Co<sub>2</sub>Fe<sub>2</sub>Mn in No. 44, (010) facet, 3.5 Å thick film | LDA | work function: 4.6 eV
WN in No. 186, (10-10) facet, 5.0 Å thick film | WC | work function: 5.2 eV [observed: WN (phase not stated): work function = 5 eV]
C54 TiGe<sub>2</sub> in No. 70, (001) facet, 11.0 Å thick film | PBE | work function: 4.1 eV
MgCu3 in R-3m, (11-20) surface, 8.1 Å film | revPBE | work function: 3.2 eV
Ni<sub>2</sub>CoSi<sub>6</sub> in No. 164, (10-10) facet, 13.0 Å thick film | LDA | work function: 4.9 eV
W in Im-3m, (110) surface, 6.8 Å film | PBE | work function: 4.8 eV [observed: work function = 5.25 eV (bcc, (110) face, thermionic emission)]
NaCrSe2 in R-3m, (11-20) surface, 7.4 Å film | PBEsol | work function: 4.1 eV
AgCs<sub>2</sub>F<sub>4</sub> in No. 139, (001) facet, 7.4 Å thick film | PBE | work function: 4.1 eV
TiZrSi<sub>4</sub> in No. 22, (110) facet, 4.3 Å thick film | PBE | work function: 3.7 eV
B20 MnSi, (001) facet, 9.0 Å thick film | PBEsol | work function: 4.2 eV
Si<sub>5</sub>CGe<sub>4</sub> in No. 160, (11-20) facet, 7.5 Å thick film | PBEsol | work function: 4.8 eV
Ru<sub>2</sub>NbTi in No. 123, (110) facet, 6.6 Å thick film | PBE | work function: 4.5 eV